DFT results

formula; symmetry; case; measured; theory; remark; result
TaW2Mo5; I4/mmm, no. 139; -; -; EAM (force field); without LO-TO splitting; highest optical phonon frequency at Γ 259 cm^-1
CaTlSbCl6; P312, no. 149; -; -; r2SCAN+SOC; -; directionally averaged hole effective mass (harmonic mean) 1.499 m₀
Si2CGe; Fmm2, no. 42; -; -; r2SCAN; -; electronic density of states near the Fermi level (within about 0.4 eV) 0.055 states/eV per atom
KHBr2; R-3m, no. 166; -3.6% uniaxial deformation along [1-100], cell otherwise fixed; -; PBEsol; -; lowest ω_opt(Γ) (< 0 if imaginary) 56.21 cm^-1
Hf3TaCN3; Pm-3m, no. 221; -; -; SOGGA; -; average volume per atom 11 Å3/atom
Ag3TaSSe3; R3m, no. 160; under biaxial strain of -2.25% in the (0001) plane; -; PET-OMat-S (machine-learned potential); -; average volume per atom 30 Å3/atom
Zn6S3Se2Te; P3m1, no. 156; -; -; HSEsol+SOC; -; computed minimum direct band gap 0.891 eV
Al2PAs; P3m1, no. 156; pressurized to 0.5 GPa; -; DD-PBE0; -; computed electronic band gap 2.3 eV
ZnCN2; I-42d, no. 122; pressurized to 2 GPa; ZnCN2 (I-42d) at ambient pressure: volume 13.16 Å³/atom (293 K, diffraction); r2SCAN; -; average volume per atom 13 Å3/atom
ZrTi3Ge2; I4mm, no. 107; -; -; PET-MAD-S 1.6 (machine-learned potential); -; "C44 63.69 GPa; polycrystalline Poisson's ratio ν (Hill average) 0.281"
Cd2YSi2; I4/mmm, no. 139; -; -; TPSS; -; electronic density of states near the Fermi level (within about 0.2 eV) 0.279 states/eV per atom
ilmenite ZnSnO3; -; under biaxial strain of +1.5% in the (0001) plane; -; PBEsol; -; "lowest ω_opt(Γ) (< 0 if imaginary) 107.2 cm^-1; average high-frequency dielectric constant 4.987; n_avg (long-wavelength limit, mean over directions) 2.233; birefringence (n_e − n_o) -0.083"
CaMg2Se3; Immm, no. 71; -; -; PBEsol; -; "directionally averaged hole effective mass (harmonic mean) 0.378 m₀; polycrystalline shear modulus in the Voigt-Reuss-Hill approximation 37.66 GPa; aggregate Young's modulus Y (VRH) 93.32 GPa; polycrystalline Poisson's ratio ν (Hill average) 0.239; longitudinal acoustic velocity (polycrystalline average) 5.176 km/s"
HfW2NbSi4; Pm, no. 6; -; -; MACE-MPA-0 (machine-learned potential); -; average volume per atom 15 Å3/atom
Cs2KRbAg2Sb2; Pm, no. 6; -; -; PBEsol; -; bulk modulus 17 GPa
Ca3Tl3SeS2Cl3; Cm, no. 8; uniaxially strained by -2% along [100]; -; rVV10; -; computed electronic band gap 2.3 eV
NaScAg2Cl6; R3, no. 146; (0001) in-plane biaxial strain of +1.5%, no out-of-plane cell relaxation; -; PET-OMAD-S (machine-learned potential); -; "energy relative to the unstrained structure 2.414 meV per atom; average in-plane stress (σ_xx + σ_yy)/2 (tensile > 0) 1.072 GPa"
KYSeTe; R3m, no. 160; -; -; HSE06; doubtful: it includes the strain energy of another functional's geometry; heat of formation -1.8 eV/atom
Rb5TlC2O6F2; Pm, no. 6; -; -; r2SCAN; -; average electron effective mass 1.15 m₀
CSi3; C2/m, no. 12; -; -; HSE06; -; computed electronic band gap 0.0 eV
Sr3VAsO8; R3m, no. 160; -; -; PET-MAD-S 1.6 (machine-learned potential); -; bulk modulus 92 GPa
ZrIn2Al; I4/mmm, no. 139; constrained to the ZrIn2Ga lattice; -; SCAN+rVV10; -; "electronic density of states near the Fermi level (within about 0.2 eV) 0.296 states/eV per atom; average v_F 7.211 10⁵ m/s"
Sc2In2YN5; R-3m, no. 166; -; -; PBEsol; -; average volume per atom 12 Å3/atom
BSi2P; I-42d, no. 122; uniaxially strained by +2.4% along [100]; -; v2-sregTM; -; computed minimum direct band gap 0.312 eV